Simulation summary

WCoP<sub>2</sub> in P6<sub>3</sub>/mmc; DFT-PBEsol; resistivity from phonons at 300 K (in the basal plane) 30.16 μΩ cm; resistivity from phonons at 300 K (along c) 20.62 μΩ cm; electron-phonon coupling constant λ 0.452; electrons' mean free path at 300 K 5.035 nm
Ba2ZnCd in P4/mmm, on the lattice of Ba2ZnIn; DFT-PBEsol; resistivity from phonons at 300 K (in the basal plane) 25.70 μΩ cm; resistivity from phonons at 300 K (along c) 25.42 μΩ cm; electron-phonon coupling constant λ 0.487; electrons' mean free path at 300 K 5.909 nm
Ti<sub>2</sub>ZrN<sub>3</sub> in P-6m2; DFT-PBEsol (remark: doubtful); resistivity from phonons at 300 K (in the basal plane) 27.36 μΩ cm; resistivity from phonons at 300 K (along c) 10.16 μΩ cm; electron-phonon coupling constant λ 0.347; electrons' mean free path at 300 K 8.332 nm
SnAlSc<sub>6</sub> in P4/mmm; DFT-r2SCAN; resistivity from phonons at 300 K (in the basal plane) 94.83 μΩ cm; resistivity from phonons at 300 K (along c) 107.6 μΩ cm; electron-phonon coupling constant λ 0.877; electrons' mean free path at 300 K 1.531 nm
ZrNi2Si2 in I4/mmm; DFT-PBEsol; resistivity from phonons at 300 K (in the basal plane) 15.41 μΩ cm; resistivity from phonons at 300 K (along c) 8.601 μΩ cm; electron-phonon coupling constant λ 0.281; electrons' mean free path at 300 K 8.667 nm
α-AuTi; DFT-r2SCAN; resistivity from phonons at 300 K (in the basal plane) 12.86 μΩ cm; resistivity from phonons at 300 K (along c) 32.75 μΩ cm; electron-phonon coupling constant λ 0.247; electrons' mean free path at 300 K 8.931 nm
Ti2InC in P63/mmc; DFT-r2SCAN; resistivity from phonons at 300 K (in the basal plane) 8.733 μΩ cm; resistivity from phonons at 300 K (along c) 42.92 μΩ cm; electron-phonon coupling constant λ 0.134; electrons' mean free path at 300 K 18.10 nm [measured: resistivity = 20 μΩ cm (polycrystal, 295 K)]
ZrPd2Ga in P63/mmc; DFT-r2SCAN; resistivity from phonons at 300 K (in the basal plane) 23.82 μΩ cm; resistivity from phonons at 300 K (along c) 42.76 μΩ cm; electron-phonon coupling constant λ 0.521; electrons' mean free path at 300 K 4.823 nm
ScLuTe in P4/nmm; DFT-r2SCAN; resistivity from phonons at 300 K (in the basal plane) 36.61 μΩ cm; resistivity from phonons at 300 K (along c) 54.11 μΩ cm; electron-phonon coupling constant λ 0.334; electrons' mean free path at 300 K 4.500 nm
Ti3Mo3PdAl in R3; DFT-PBEsol (remark: doubtful); resistivity from phonons at 300 K (in the basal plane) 205.7 μΩ cm; resistivity from phonons at 300 K (along c) 181.5 μΩ cm; electron-phonon coupling constant λ 0.811; electrons' mean free path at 300 K 1.120 nm
La<sub>2</sub>C in P-3m1; DFT-r2SCAN; resistivity from phonons at 300 K (in the basal plane) 49.50 μΩ cm; resistivity from phonons at 300 K (along c) 56.32 μΩ cm; electron-phonon coupling constant λ 0.406; electrons' mean free path at 300 K 5.470 nm
GaTi<sub>4</sub>C<sub>2</sub>S in P-6m2; DFT-r2SCAN; resistivity from phonons at 300 K (in the basal plane) 16.18 μΩ cm; resistivity from phonons at 300 K (along c) 34.36 μΩ cm; electron-phonon coupling constant λ 0.181; electrons' mean free path at 300 K 12.31 nm
TiTaAlC in P63mc; DFT-PBEsol; resistivity from phonons at 300 K (in the basal plane) 14.13 μΩ cm; resistivity from phonons at 300 K (along c) 15.63 μΩ cm; electron-phonon coupling constant λ 0.187; electrons' mean free path at 300 K 13.52 nm
BaSrPdSi in R3m; DFT-r2SCAN; resistivity from phonons at 300 K (in the basal plane) 40.37 μΩ cm; resistivity from phonons at 300 K (along c) 505.0 μΩ cm; electron-phonon coupling constant λ 0.332; electrons' mean free path at 300 K 6.927 nm
TaNb<sub>2</sub>HfN<sub>4</sub> in P3m1, on the lattice of HfNb2VN4; DFT-PBEsol; resistivity from phonons at 300 K (in the basal plane) 14.54 μΩ cm; resistivity from phonons at 300 K (along c) 61.62 μΩ cm; electron-phonon coupling constant λ 0.194; electrons' mean free path at 300 K 14.32 nm
Hf2Ta2Al3 in P6/mmm; DFT-r2SCAN; resistivity from phonons at 300 K (in the basal plane) 49.07 μΩ cm; electrons' mean free path at 300 K 4.250 nm
Mo<sub>2</sub>WTaN<sub>4</sub> in P-3m1, at 6 GPa; DFT-PBEsol; resistivity from phonons at 300 K (in the basal plane) 9.968 μΩ cm; resistivity from phonons at 300 K (along c) 44.33 μΩ cm; electron-phonon coupling constant λ 0.594; electrons' mean free path at 300 K 6.562 nm
Li2In in I4/mmm, on the lattice of Mg2In; DFT-r2SCAN; resistivity from phonons at 300 K (in the basal plane) 12.08 μΩ cm; resistivity from phonons at 300 K (along c) 27.25 μΩ cm; electron-phonon coupling constant λ 0.577; electrons' mean free path at 300 K 9.136 nm
SrAu2Si2 in I4/mmm, on the lattice of SrCu2Si2; DFT-PBEsol; resistivity from phonons at 300 K (in the basal plane) 9.819 μΩ cm; resistivity from phonons at 300 K (along c) 6.043 μΩ cm; electron-phonon coupling constant λ 0.231; electrons' mean free path at 300 K 18.02 nm
MoPt in P4/nmm; DFT-r2SCAN; resistivity from phonons at 300 K (in the basal plane) 10.33 μΩ cm; resistivity from phonons at 300 K (along c) 24.74 μΩ cm; electron-phonon coupling constant λ 0.490; electrons' mean free path at 300 K 8.115 nm
Pd5AgTe in P4/mmm; DFT-r2SCAN; resistivity from phonons at 300 K (in the basal plane) 10.84 μΩ cm; resistivity from phonons at 300 K (along c) 7.686 μΩ cm; electron-phonon coupling constant λ 0.201; electrons' mean free path at 300 K 15.64 nm
TiPS in P4/nmm; DFT-r2SCAN; resistivity from phonons at 300 K (in the basal plane) 36.69 μΩ cm; resistivity from phonons at 300 K (along c) 208.3 μΩ cm; electron-phonon coupling constant λ 0.803; electrons' mean free path at 300 K 2.876 nm
LaMg<sub>3</sub> in P6<sub>3</sub>/mmc; DFT-r2SCAN; resistivity from phonons at 300 K (in the basal plane) 126.1 μΩ cm; resistivity from phonons at 300 K (along c) 87.53 μΩ cm; electron-phonon coupling constant λ 0.566; electrons' mean free path at 300 K 2.321 nm
Lu<sub>3</sub>Sb<sub>2</sub>S in P-3m1, on the lattice of Sc3Sb2S; DFT-r2SCAN; resistivity from phonons at 300 K (in the basal plane) 23.72 μΩ cm; resistivity from phonons at 300 K (along c) 47.43 μΩ cm; electron-phonon coupling constant λ 0.310; electrons' mean free path at 300 K 9.302 nm
VSiSb in P4/nmm; DFT-r2SCAN (remark: doubtful); resistivity from phonons at 300 K (in the basal plane) 18.45 μΩ cm; resistivity from phonons at 300 K (along c) 27.99 μΩ cm; electron-phonon coupling constant λ 0.067; electrons' mean free path at 300 K 25.76 nm
Zn<sub>2</sub>Ni<sub>3</sub>Ba in P6/mmm; DFT-r2SCAN; resistivity from phonons at 300 K (in the basal plane) 37.26 μΩ cm; resistivity from phonons at 300 K (along c) 7.091 μΩ cm; electron-phonon coupling constant λ 0.275; electrons' mean free path at 300 K 9.052 nm
CuMo<sub>4</sub> in I4/m, on the lattice of Mo4Ag; DFT-PBEsol; resistivity from phonons at 300 K (in the basal plane) 57.47 μΩ cm; resistivity from phonons at 300 K (along c) 36.88 μΩ cm; electron-phonon coupling constant λ 0.991; electrons' mean free path at 300 K 2.336 nm
Si<sub>2</sub>CGe in P3m1, +2.4% biaxial strain in the (0001) plane; DFT-PBEsol; resistivity from phonons at 300 K (in the basal plane) 68.05 μΩ cm; resistivity from phonons at 300 K (along c) 197.3 μΩ cm; electron-phonon coupling constant λ 0.767; electrons' mean free path at 300 K 3.517 nm
ZnCdHf in P4/nmm, on the lattice of HfAgZn; DFT-PBEsol; resistivity from phonons at 300 K (in the basal plane) 37.92 μΩ cm; resistivity from phonons at 300 K (along c) 60.81 μΩ cm; electron-phonon coupling constant λ 0.863; electrons' mean free path at 300 K 4.076 nm
MoP in P-6m2; DFT-r2SCAN; resistivity from phonons at 300 K (in the basal plane) 12.47 μΩ cm; resistivity from phonons at 300 K (along c) 9.163 μΩ cm; electron-phonon coupling constant λ 0.280; electrons' mean free path at 300 K 10.63 nm
Ni<sub>2</sub>CaSi in R-3m; DFT-r2SCAN; resistivity from phonons at 300 K (in the basal plane) 6.954 μΩ cm; resistivity from phonons at 300 K (along c) 66.49 μΩ cm; electron-phonon coupling constant λ 0.328; electrons' mean free path at 300 K 10.42 nm
PdNb<sub>6</sub>Ta in I4/mmm; DFT-r2SCAN; resistivity from phonons at 300 K (in the basal plane) 21.98 μΩ cm; resistivity from phonons at 300 K (along c) 42.59 μΩ cm; electron-phonon coupling constant λ 0.536; electrons' mean free path at 300 K 4.521 nm